compound & space group & system & theory & magnetic moment [μB/atom] & experiment \\
\hline
ZrFeKF7 & Cmcm & - & r2SCAN & 0.40 & - \\
CrTiHf2N4 & P2/m & (100) in-plane biaxial strain of +1.5%, no out-of-plane cell relaxation & PBE & 0.00 & - \\
AlNiCoMn & P4mm & +0.75% [110]/[001] shear strain & RPBE & 1.15 & unstrained AlNiCoMn (alloy, Pm-3m): saturation moment per atom 1.17 μB (0 K, VSM at 1.5 T) \\
MoWCr2N4 & Pmm2 & -0.75% biaxial strain parallel to (001) & PBE & 0.27 & - \\